Calculated properties

Task: estimate the PET-OMat-S+D3(BJ) (machine-learned potential) result for BeAlGaTe4 [P1] (superlattice with 2/2 periodicity).
Answer: incompressibility 40 GPa

Task: estimate the PBEsol+DMFT result for NbAs2 [C2/m].
Answer: largest paramagnetic-state d-shell local moment at long times 0.004 μB, highest instantaneous on-site magnetic moment of the d electrons 1.710 μB and mass enhancement m*/m 1.059

Q: What does PET-OMAD-S (machine-learned potential) give for ZrRu2Si2 [I4/mmm]?
A: The volume per atom is 15.3 A^3/atom.

Q: What does GGA-PBEsol give for KCuC2 [P4/mmm]?
A: The formation enthalpy is 0.36 eV atom⁻¹.

Q: What does GGA-PBEsol give for Sr2Sb2O4BrCl [P-1] (2 + 2 superlattice)?
A: The calculated energy gap is 3.25 eV.

Task: estimate the SCAN+rVV10 result for MgCu2SnSe4 [P-42m].
Answer: DOS within ~0.4 eV of EF 0.233 states/eV per atom

Q: What does MACE-MPA-0 (machine-learned potential) give for CoNiSn [Cmcm]?
A: The volume per atom is 13.8 A^3/atom.
In experiments on CoNiSn (P63/mmc), the volume is 12.76 Å³/atom (diffraction).

Q: What does HSE06 hybrid DFT give for Cu2AlGaTe4 [I-4] (superlattice with 1/1 periodicity)?
A: The calculated energy gap is 1.63 eV.
In the lab, Cu2AlGaTe4 (alloy, I-42d) shows a band gap of 1.42 eV (nanostructure).

Q: What does r2SCAN meta-GGA give for TaMoRu2Si2 [Pmm2] (superlattice with 2/2 periodicity)?
A: The formation enthalpy is -0.44 eV atom⁻¹.

Q: What does r2SCAN meta-GGA give for MgCrN2 [P63/mmc]?
A: The volume per atom is 8.6 A^3/atom.

Task: estimate the HISS result for Nd2CdHg [P4/mmm] (superlattice with 1/1 periodicity) (remark: doubtful: the cells may be in different spin or electronic states, so their differences needn't come from the stated change).
Answer: net magnetic moment μ 1.91 Bohr magnetons per atom

Task: estimate the DFT-LDA result for Zr4Co3Ga [P4/mmm].
Answer: net magnetic moment μ 0.00 Bohr magnetons per atom

Task: estimate the HSEsol result for BaCa2Zn2CdIn [R-3m] (superlattice with 2/2 periodicity).
Answer: calculated energy gap 0.00 eV

Q: What does HSE06 hybrid DFT give for Hg2Ge2SeS [Pmm2] (superlattice with 1/1 periodicity)?
A: The calculated energy gap is 0.00 eV.

Q: What does r2SCAN meta-GGA give for 2H-CuGaO2 [P63/mmc]?
A: The electron effective mass m* is 0.49 m_0.

Q: What does r2SCAN meta-GGA give for AgSbSe [Pnma]?
A: The crystallographic density Dx is 5.794 g/cc, the nearest-neighbor distance averaged over all atoms is 2.596 angstrom, the unit cell dimension a is 12.83 angstrom, the unit-cell parameter b is 4.333 angstrom, the unit cell dimension c is 6.366 angstrom and the average distance d_avg from Se to the 4 nearest atoms is 2.629 angstrom.